Calculated properties

According to MEAM (force field), Mn5FeCo4 (P4/mmm) has a volume of 11.5 Å³/atom.
At the HSE06 level, EuHCl (P4/nmm) shows a volume of 19.2 Å³/atom.
According to PET-OMat-S (machine-learned potential), InCuSb (F-43m) has a volume of 22.9 Å³/atom.
According to HSE06, scheelite-type ScVO4 (I41/a) has a volume of 10.4 Å³/atom. As measured, ScVO4 (I41/amd) has a volume of 11.79 Å³/atom (296 K, diffraction).
At the PET-OMat-S (machine-learned potential) level, MgPtIn (I4mm) shows a volume of 18.3 Å³/atom.
At the CHGNet 0.3.0 (machine-learned potential) level, NiWO4 (P2_1/c) shows a volume of 11.4 Å³/atom. Experiment gives NiWO4 (P2/c) a volume of 10.65 Å³/atom (diffraction).
At the MACE-MPA-0 (machine-learned potential) level, MnZn2N3 (Cmc2_1) (remark: not the ground state) shows a volume of 11.7 Å³/atom.
According to r2SCAN+D4, In2STe2 (Imm2) has a volume of 33.2 Å³/atom.
According to r2SCAN, Sr4AuGa (P4/mmm) has a volume of 36.9 Å³/atom.
According to PET-OMat-S+D3(BJ) (machine-learned potential), RbPt2Se3 (R-3m) has a volume of 26.3 Å³/atom.
According to PET-MAD-S 1.6 (machine-learned potential), InAl2Ga2P3As2 (Cm) has a volume of 22.4 Å³/atom.
At the rev-vdW-DF2 level, ZrSeHI (R3m) shows a volume of 20.6 Å³/atom.
At the HSE06 level, La4Bi2AsTe (P2/m) shows a volume of 33.9 Å³/atom.
At the BEEF-vdW level, CaPd2GeP (Fmm2) shows a volume of 18.4 Å³/atom.
According to PBEsol, CrMnIrSi (F-43m) (remark: doubtful) has a volume of 12.2 Å³/atom.
At the PBEsol level, Au4CuGa (Cmmm) shows a volume of 15.7 Å³/atom.
According to r2SCAN, Cs2KMoBr3Cl3 (Fmm2) has a volume of 34.4 Å³/atom.
According to PET-OMat-S (machine-learned potential), D022 VAl3 (I4/mmm) has a volume of 14.7 Å³/atom.
According to r2SCAN, Sr4Zn2As2BiSb (Cm) has a volume of 30.7 Å³/atom.
At the PBEsol level, Rb2K4AsBi (Amm2) shows a volume of 42.8 Å³/atom.
According to r2SCAN, IrCo (P-3m1) has a volume of 12.8 Å³/atom.
According to PBEsol, Mg5S4Se (I4/mmm) has a volume of 17.9 Å³/atom.
At the r2SCAN level, Ag4Cu (Pmmm) shows a volume of 16.2 Å³/atom.
At the r2SCAN+SOC level, PtCuAl (F-43m) shows a volume of 16.3 Å³/atom.
At the PBEsol level, TiTaNbRu3 (P4mm) shows a volume of 15.1 Å³/atom.
According to PBEsol, Ta2Nb2CN (P3m1) has a volume of 13.5 Å³/atom.
At the PBEsol level, HfGaAlTl (F222) shows a volume of 18.7 Å³/atom.
According to PBEsol, SrInAlGe2 (P3m1) has a volume of 24.4 Å³/atom.
According to r2SCAN, Sc3AlSe4Te2 (C2) has a volume of 26.4 Å³/atom.
According to PET-OMat-S (machine-learned potential), RhNiCu2 (R-3m) has a volume of 12.3 Å³/atom.
At the PBEsol level, RuFeP2 (Pmc21) shows a volume of 12.0 Å³/atom.
According to HSEsol, Sr2NiRu3Ge4 (C222) has a volume of 18.2 Å³/atom.